First-principles data

Compound & Space group & Case & Functional & Mean atomic volume [Å^3/atom] & experiment \\
\hline
Cu2GeSe3 & Cm & - & r²SCAN & 21.8 & Cu2GeSe3 (Cc): volume 21.48 Å³/atom (293 K, diffraction) \\
La$_{6}$Co$_{13}$Sn & #140 & - & r²SCAN & 19.0 & - \\
LaCuAsH & #156 & - & GGA-PBE & 16.7 & - \\
HfNiSi & Pnma & no spin & r²SCAN & 14.4 & - \\
TlPt$_{2}$S$_{3}$ & #164 & - & r2SCAN+rVV10 & 21.3 & - \\
PbCuO$_{2}$ & #74 & - & r²SCAN & 14.2 & - \\
Cs$_{2}$Ag$_{2}$F$_{13}$ & #2 & - & r²SCAN & 17.4 & - \\
GdHgCd$_{2}$ & #63 & - & r²SCAN & 23.6 & - \\
Rb$_{2}$PtO$_{2}$ & #71 & without spin polarization & r²SCAN & 18.2 & - \\
Ca$_{2}$Ag$_{2}$Pb & #71 & - & r²SCAN & 25.7 & - \\
CoO$_{2}$ & #122 & - & r2SCAN+U & 19.1 & CoO2 (Cm): volume 10.12 Å³/atom (diffraction) \\
Mg2TcO4 & Imma & - & r²SCAN & 11.1 & - \\
Rb$_{2}$KFeF$_{5}$ & #113 & - & r2SCAN+U & 18.2 & - \\
La$_{3}$ZrSb$_{5}$ & #193 & - & r²SCAN & 28.9 & - \\
Hg$_{3}$ICl & #107 & - & rev-vdW-DF2 & 37.8 & - \\
double perovskite Sr$_{2}$CoNbO$_{6}$ & #225 & - & r2SCAN+U & 11.7 & - \\
La$_{2}$PCl$_{2}$ & #164 & - & r2SCAN+rVV10 & 28.6 & - \\
BeSiP$_{2}$ & #122 & - & r2SCANh & 16.6 & - \\
Li$_{2}$Lu$_{2}$FeO$_{5}$ & #8 & - & r2SCAN+U & 11.2 & - \\
Mn$_{3}$Fe$_{2}$Ti$_{3}$O$_{12}$ & #1 & - & r2SCAN+U & 10.7 & - \\
Ti$_{2}$Nb$_{7}$Se & #12 & - & r²SCAN & 18.0 & - \\
LaTiO$_{3}$ & #167 & - & r2SCAN+U & 12.5 & LaTiO3 (Pm-3m): volume 12.05 Å³/atom (diffraction) \\
OsIn2Ga & P42/mnm & - & GGA-PBE & 21.8 & - \\
CsBiSe$_{2}$ & #166 & - & r2SCAN+rVV10 & 33.5 & - \\
SrZnGe & #187 & - & r²SCAN & 24.6 & - \\
MgB$_{4}$ & #62 & - & r²SCAN & 8.9 & volume 9.04 Å³/atom (diffraction) \\
Na$_{2}$NiPdF$_{6}$ & #7 & - & r2SCAN+U & 12.6 & - \\
Sr$_{2}$As$_{2}$O$_{3}$Se$_{2}$ & #15 & - & r²SCAN & 21.4 & - \\
ScFe$_{4}$B$_{8}$ & #71 & - & r²SCAN & 8.4 & - \\
YPt$_{2}$Si & #63 & - & r²SCAN & 18.5 & - \\
trigonal CuB9N9I & #143 & - & r2SCAN+rVV10 & 11.1 & - \\
Rb$_{2}$GeBr$_{6}$ & #225 & - & GGA-PBE & 35.0 & - \\